| compound | space group | system | observed | theory | remark | result |
|---|---|---|---|---|---|---|
| MgCN2 | R-3m | - | a = 3.273, c = 14.128 Å (powder X-ray diffraction) | r2SCAN meta-GGA | - | calculated density 2.472 g cm⁻³; average nearest-neighbor distance ⟨dNN⟩ 1.467 angstrom; lattice parameter a 3.255 angstrom; length of lattice vector c 14.13 angstrom; mean distance between the magnesium site and the 6 closest atoms 2.192 angstrom |
| SnPb₃Te₄ | Pm3̄m | - | - | DFT (PBEsol) | - | calculated density 7.938 g cm⁻³; average nearest-neighbor distance ⟨dNN⟩ 3.198 angstrom; lattice parameter a 6.396 angstrom; average distance from Pb to its 6 nearest neighbors 3.198 angstrom; average distance from Sn to its 6 nearest neighbors 3.198 angstrom |
| MgGeO₂ | R3̄m | - | - | DFT (PBEsol) | - | calculated density 4.762 g cm⁻³; average nearest-neighbor distance ⟨dNN⟩ 2.189 angstrom; lattice parameter a 3.119 angstrom; length of lattice vector c 16.01 angstrom; mean distance between the germanium site and the 6 closest atoms 2.361 angstrom |
| WNbC₂ | P6̄m2 | - | - | DFT (PBEsol) | - | calculated density 11.59 g cm⁻³; average nearest-neighbor distance ⟨dNN⟩ 2.204 angstrom; lattice parameter a 2.956 angstrom; length of lattice vector c 5.696 angstrom; mean distance between the tungsten site and the 6 closest atoms 2.184 angstrom |
| rock-salt SnAs | Fm3̄m | - | a = 5.725 Å (NaCl-type, diffraction) | DFT (PBEsol) | - | calculated density 6.914 g cm⁻³; average nearest-neighbor distance ⟨dNN⟩ 2.854 angstrom; lattice parameter a 5.708 angstrom; mean distance between the arsenic site and the 6 closest atoms 2.854 angstrom |
| WMoC | I41md | - | - | DFT (PBEsol) | - | calculated density 13.32 g cm⁻³; average nearest-neighbor distance ⟨dNN⟩ 2.064 angstrom; lattice parameter a 4.271 angstrom; length of lattice vector c 7.981 angstrom; mean distance between the tungsten site and the 3 closest atoms 2.114 angstrom |
| zinc-blende GaP | - | biaxially strained by -1.5% in the (001) plane | unstrained GaP (cubic -43m, F-43m): density 4130 kg/m³ | DFT (PBEsol) | - | calculated density 4.228 g cm⁻³; average nearest-neighbor distance ⟨dNN⟩ 2.342 angstrom; shortest P–X distance (X in the first shell) 2.342 angstrom; distance from phosphorus to the furthest atom in its first coordination sphere 2.342 angstrom; relative change in the (001) interplanar spacing 1.326 % |
| Mg₈PbGe₃ | Pm3̄m | - | - | DFT (PBEsol) | - | calculated density 3.785 g cm⁻³; average nearest-neighbor distance ⟨dNN⟩ 2.792 angstrom; lattice parameter a 6.478 angstrom; average distance from Pb to its 8 nearest neighbors 2.868 angstrom; average distance from Ge to its 8 nearest neighbors 2.785 angstrom |
| W₅Nb₃ | R32 | - | - | DFT (PBEsol) | - | calculated density 14.99 g cm⁻³; average nearest-neighbor distance ⟨dNN⟩ 2.620 angstrom; lattice parameter a 7.216 angstrom; length of lattice vector c 8.830 angstrom; mean distance between the niobium site and the 14 closest atoms 2.965 angstrom |
| zinc-blende GaN | F4̄3m | - | density 6.095 g/cm³ (zincblende), a = 4.52 Å (β) | DFT (PBEsol) | - | calculated density 6.104 g cm⁻³; average nearest-neighbor distance ⟨dNN⟩ 1.948 angstrom; lattice parameter a 4.500 angstrom; mean distance between the nitrogen site and the 4 closest atoms 1.948 angstrom |
| ScAgS₂ | P3m1 | - | - | r2SCAN meta-GGA | - | calculated density 4.309 g cm⁻³; average nearest-neighbor distance ⟨dNN⟩ 2.510 angstrom; lattice parameter a 3.783 angstrom; length of lattice vector c 6.744 angstrom; mean distance between the silver site and the 4 closest atoms 2.598 angstrom |
| ordered Mg₀.₅Cd₀.₅Se | P3m1 | - | - | DFT (PBEsol) | - | calculated density 4.495 g cm⁻³; average nearest-neighbor distance ⟨dNN⟩ 2.593 angstrom; lattice parameter a 4.266 angstrom; length of lattice vector c 6.907 angstrom; mean distance between the cadmium site and the 4 closest atoms 2.631 angstrom |
| ordered Al₀.₅In₀.₅N | R3̄m | - | - | DFT (PBEsol) | - | calculated density 6.762 g cm⁻³; average nearest-neighbor distance ⟨dNN⟩ 2.139 angstrom; lattice parameter a 3.076 angstrom; length of lattice vector c 15.27 angstrom; mean distance between the aluminum site and the 6 closest atoms 2.090 angstrom |
| bcc Li | - | biaxially strained by -1.6% in the (001) plane | unstrained Li (Im-3m): density 0.534 g/cm³ (at STP) | DFT (PBEsol) | - | calculated density 0.570 g cm⁻³; average nearest-neighbor distance ⟨dNN⟩ 2.975 angstrom; shortest Li–X distance (X in the first shell) 2.975 angstrom; distance from lithium to the furthest atom in its first coordination sphere 2.975 angstrom; relative change in the (001) interplanar spacing 3.182 % |
| ZrCl₂ | Fm3̄m | - | - | r2SCAN meta-GGA | - | calculated density 4.250 g cm⁻³; average nearest-neighbor distance ⟨dNN⟩ 2.740 angstrom; lattice parameter a 6.328 angstrom; mean distance between the chlorine site and the 6 closest atoms 2.881 angstrom |
| InBP2 | R3m | - | - | DFT (PBEsol) | - | calculated density 4.361 g cm⁻³; average nearest-neighbor distance ⟨dNN⟩ 2.118 angstrom; lattice parameter a 3.627 angstrom; length of lattice vector c 18.80 angstrom; mean distance between the indium site and the 4 closest atoms 2.451 angstrom |
| NaCl-type CdSe | - | - | CdSe (hexagonal 6mm, P63mc): density 5684 kg/m³, or 5.684 g/cm³ | r2SCAN meta-GGA | - | calculated density 6.880 g cm⁻³; average nearest-neighbor distance ⟨dNN⟩ 2.848 angstrom; lattice parameter a 5.696 angstrom; mean distance between the selenium site and the 6 closest atoms 2.848 angstrom |
| AlGa₂P₂As | I4̄m2 | - | - | DFT (PBEsol) | - | calculated density 3.986 g cm⁻³; average nearest-neighbor distance ⟨dNN⟩ 2.382 angstrom; lattice parameter a 3.909 angstrom; length of lattice vector c 16.54 angstrom; mean distance between the gallium site and the 4 closest atoms 2.401 angstrom |
| perovskite-type LuRh₃B | - | - | a = 4.12 Å (diffraction) | DFT (PBEsol) | - | calculated density 11.73 g cm⁻³; average nearest-neighbor distance ⟨dNN⟩ 2.231 angstrom; lattice parameter a 4.121 angstrom; mean distance between the lutetium site and the 12 closest atoms 2.914 angstrom |
| rock-salt CdTe | - | - | CdTe (F-43m): density 5.9 g/cm³ (298 K) | DFT (PBEsol) | - | calculated density 7.363 g cm⁻³; average nearest-neighbor distance ⟨dNN⟩ 3.002 angstrom; lattice parameter a 6.005 angstrom; shortest distance between cadmium and a neighbouring atom 3.002 angstrom |
| HgBe₂S₃ | P3m1 | - | - | DFT (PBEsol) | - | calculated density 5.001 g cm⁻³; average nearest-neighbor distance ⟨dNN⟩ 2.146 angstrom; lattice parameter a 3.611 angstrom; length of lattice vector c 9.257 angstrom; mean distance between the beryllium site and the 4 closest atoms 2.154 angstrom |
| YPd₂Si₂ | I4/mmm | - | a = 4.128, c = 9.857 Å (powder, X-ray diffraction) | DFT (PBEsol) | - | calculated density 7.151 g cm⁻³; average nearest-neighbor distance ⟨dNN⟩ 2.525 angstrom; lattice parameter a 4.094 angstrom; length of lattice vector c 9.916 angstrom; mean distance between the palladium site and the 4 closest atoms 2.436 angstrom |
| TaHfC₂ | P4/mmm | - | Ta0.5Hf0.5C (alloy, rock salt, Fm-3m): density 13.6 g/cm³ (X-ray diffraction) | DFT (PBEsol) | - | calculated density 13.84 g cm⁻³; average nearest-neighbor distance ⟨dNN⟩ 2.254 angstrom; lattice parameter a 3.195 angstrom; length of lattice vector c 4.509 angstrom; mean distance between the hafnium site and the 6 closest atoms 2.258 angstrom |
| CaAg | P4/mmm | - | - | DFT (PBEsol) | - | calculated density 5.104 g cm⁻³; average nearest-neighbor distance ⟨dNN⟩ 3.150 angstrom; average distance from Ca to its 12 nearest neighbors 3.312 angstrom; average distance from Ag to its 12 nearest neighbors 3.312 angstrom |
| SrHgO₂ | R3̄m | - | - | DFT (PBEsol) | doubtful | calculated density 6.623 g cm⁻³; length of lattice vector c 19.01 angstrom |
| ordered Hf₀.₇₅Ti₀.₂₅ | Pm3̄m | - | - | DFT (PBEsol) | - | calculated density 11.95 g cm⁻³; average nearest-neighbor distance ⟨dNN⟩ 3.060 angstrom; lattice parameter a 4.327 angstrom; average distance from Hf to its 12 nearest neighbors 3.060 angstrom; average distance from Ti to its 12 nearest neighbors 3.060 angstrom |
| Sc₂CuAu | P4/mmm | - | - | r2SCAN meta-GGA | - | calculated density 7.936 g cm⁻³; average nearest-neighbor distance ⟨dNN⟩ 2.877 angstrom; average distance from Au to its 8 nearest neighbors 2.877 angstrom; average distance from Cu to its 8 nearest neighbors 2.877 angstrom |
| CdPb | P4/mmm | - | - | r2SCAN meta-GGA | - | calculated density 9.865 g cm⁻³; average nearest-neighbor distance ⟨dNN⟩ 3.334 angstrom; average distance from Pb to its 12 nearest neighbors 3.365 angstrom; average distance from Cd to its 12 nearest neighbors 3.365 angstrom |
| TaCo2Al | P4/mmm | - | - | DFT (PBEsol) | - | calculated density 10.84 g cm⁻³; average nearest-neighbor distance ⟨dNN⟩ 2.500 angstrom; lattice parameter a 2.778 angstrom; length of lattice vector c 6.466 angstrom; mean distance between the tantalum site and the 12 closest atoms 2.685 angstrom |
| BaCd | Pm3̄m | - | a = 4.207 Å (CsCl type) | DFT (PBEsol) | - | calculated density 5.801 g cm⁻³; average nearest-neighbor distance ⟨dNN⟩ 3.594 angstrom; lattice parameter a 4.150 angstrom; mean distance between the barium site and the 8 closest atoms 3.594 angstrom |
| ZnAl | Fd3̄m | - | - | DFT (PBEsol) | - | calculated density 4.829 g cm⁻³; average nearest-neighbor distance ⟨dNN⟩ 2.743 angstrom; lattice parameter a 6.334 angstrom; mean distance between the zinc site and the 8 closest atoms 2.743 angstrom |
| Ba₂MgWSe₆ | Fm3̄m | - | - | r2SCAN meta-GGA | - | calculated density 5.940 g cm⁻³; average nearest-neighbor distance ⟨dNN⟩ 2.736 angstrom; lattice parameter a 10.23 angstrom; mean distance between the selenium site and the 2 closest atoms 2.557 angstrom |